crystal & space group & system & method & remark & result & measured \\
\hline
BaSrZr2O6 & No. 123 & biaxial ε_∥ = +2.4%, (001) plane & DFT-r2SCAN & - & cell length a 4.279 Å; cell parameter along the c axis 8.265 Å; crystallographic density D_x 5.525 g/cm3; mean nearest-neighbour distance 2.272 Å; d_min(Sr–first shell) 2.940 Å; longest Sr bond length in the first coordination shell 3.025 Å & - \\
Sr2SbTaO6 & I4/m & - & DFT-PBE & - & crystallographic density D_x 6.477 g/cm3; mean nearest-neighbour distance 2.153 Å; cell length a 5.875 Å; cell parameter along the c axis 8.527 Å; Sr-site bond length averaged over the 4 nearest neighbours 2.616 Å & - \\
SrCo2 & No. 227 & - & DFT-PBEsol & - & volume per atom 16 Å³ per atom & - \\
LiMnC2O6 & R32 & - & DFT-PBE & - & density of states within about 0.2 eV of the Fermi energy 0.481 states/eV per atom; DOS spin polarization near E_F 100 %; largest atomic spin magnetic moment 3.849 Bohr magnetons & - \\
CaAgAs & P63/mmc & - & PET-MAD-S 1.6 (machine-learned potential) & - & volume per atom 22 Å³ per atom & CaAgAs (P-62m): volume = 21.32 Å³/atom (diffraction) \\
MgGeO2 & No. 38 & - & PBE+D3(BJ) & - & harmonic mean of the directional hole effective masses 0.502 m_0 & - \\
InSn & Cmme & at 0.5 GPa & rev-vdW-DF2 & without LO-TO splitting & highest-frequency Γ mode without LO–TO splitting 88 cm-1 & - \\
TlGaTeSe & No. 127 & - & DFT-PBEsol & - & electron band mass 0.40 m_0 & - \\